Simulation summary

CoLaPdSb2 (P4/nmm)
functional: vdW-DF2
density of states within about 0.2 eV of the Fermi level: 0.494 states/eV per atom

NbSnPtS6 (P3m1)
functional: r2SCAN+rVV10
density of states within about 0.2 eV of the Fermi level: 0.258 states/eV per atom

Ni5Si (Pmmn), spin-unpolarized
functional: AM05
density of states within about 0.4 eV of the Fermi level: 1.259 states/eV per atom

C3SiTi8 (R-3m)
functional: r2SCAN
density of states within about 0.4 eV of the Fermi level: 0.656 states/eV per atom

ordered Sb2S1.5SeTe0.5 (P3m1)
functional: MVS
hole mass (harmonic mean over directions): 2.244 m_e

S2W3 (I4/mmm), lattice parameters set to Nb3S2 values
functional: LDA
density of states within about 0.2 eV of the Fermi level: 0.886 states/eV per atom

Rh2V (I4/mmm)
functional: HSE06
energy of formation: -0.40 eV/atom

CoPS (P2_1/c)
functional: mBEEF
remark: doubtful: it includes the strain energy of another functional's geometry
energy relative to the Pca21 structure: -7.83 meV/atom

Ta5V3 (P4/mmm)
functional: PET-OMAD-S (machine-learned potential)
energy of formation: 0.01 eV/atom

FeGeRuZr (F-43m)
functional: WC
remark: doubtful: it includes the strain energy of another functional's geometry
energy of formation: -0.44 eV/atom

CTe2 (Pbcn)
functional: rVV10
energy relative to the Pa-3 structure: -2.75 meV/atom

CoCs2FSSe (Cm), +2% [11-20] uniaxial strain
functional: PET-OMat-S+D3(BJ) (machine-learned potential)
volume: 23.1 Å³/atom

ordered Hf1.5Ti0.5BiAs (P-3m1), P-3m1-ordered, unlike-pair fraction 0%
functional: HSE06
remark: doubtful: it includes the strain energy of another functional's geometry
energy relative to the P3m1 order: 3.349 meV/atom

tetragonal HfO3Sr (I4/mcm), +1.5% [110] uniaxial strain
functional: LDA
volume: 13.2 Å³/atom

Cu2HgSe2SiTe2 (Ama2)
functional: PET-MAD-S 1.6 (machine-learned potential)
transverse speed of sound in a polycrystal: 1.846 km/s
elastic Debye temperature: 209.8 K

ordered Cs0.5Rb0.5BrI2 (R-3m)
functional: HSE06
bulk modulus: 7 GPa

Cl3PbRb (R-3c)
functional: SG4
volume: 33.9 Å³/atom

Ag2GeS3 (Cmc2_1), -2.4% [010] uniaxial strain
functional: HSE06
theoretical smallest direct gap: 1.890 eV
energy relative to the unstrained cell: 2.037 meV/atom
uniaxial stress, positive in tension: -1.150 GPa
experimental value: unstrained Ag2GeS3 (Cmc21): smallest direct gap = 2.13 eV (powder, UV-vis diffuse reflectance)

ScBi2S4 (R-3m)
functional: LDA
density of states within about 0.2 eV of the Fermi level: 0.425 states/eV per atom

CuSbTe3 (Cmc2_1)
functional: MACE-MPA-0 (machine-learned potential)
volume: 31.9 Å³/atom

AgGaS3Zn (Cm)
functional: r2SCAN
remark: doubtful
hole mass (harmonic mean over directions): 1.135 m_e

Mg2N4TaZr (Imma), Imma-ordered, unlike-pair fraction 46%
functional: HSEsol+SOC
density of states within about 0.4 eV of the Fermi level: 0.175 states/eV per atom

LaO4SrV (Cmcm)
functional: BLYP
density of states within about 0.4 eV of the Fermi level: 0.293 states/eV per atom
spin polarisation near the Fermi level: 80.06 %
largest spin moment on one atom: 1.613 μB

ordered MgPbS0.5Se1.5 (P3m1)
functional: HSE06
theoretical band gap: 1.98 eV